* ordered Sn₀.₂₅Si₀.₇₅ (No. 115), +3% strain applied along the [100] axis: revM11 computed electronic band gap 4.41 eV
* orthorhombic WP₂, under biaxial strain of +2% in the (001) plane: HSE06 computed electronic band gap 0.00 eV [experiment: unstrained WP2 (Cmc21): band gap = 0 eV (a metal, no gap)]
* Ga4GeO4 (I-4): r2SCAN computed electronic band gap 1.13 eV
* B₄N₂PAs (No. 156), +2.25% shear, axes [112̄0] and [0001]: HSE06 (remark: doubtful) computed electronic band gap 0.36 eV
* InAl₂N₃ (No. 164), P = 6 GPa: TM computed electronic band gap 2.94 eV
* PbMgC₂O₆ (No. 148): HISS computed electronic band gap 6.41 eV
* A15 V₃Pb: HSE06 computed electronic band gap 0.00 eV [experiment: band gap = 0 eV (A15, a metal, no gap)]
* LiCa₄B₃N₆ (No. 229): LDA computed electronic band gap 2.25 eV
* Ca₄GeAs (No. 123): HISS computed electronic band gap 0.00 eV
* BaSr3Au2O4I2 (Cm): HSE06 computed electronic band gap 3.58 eV
* Rb2TeBr4 (I4/mmm): HSE06 computed electronic band gap 2.81 eV
* Sc₅Al₂N₇ (No. 166), under biaxial strain of +0.5% in the (0001) plane: r2SCAN+rVV10 computed electronic band gap 0.65 eV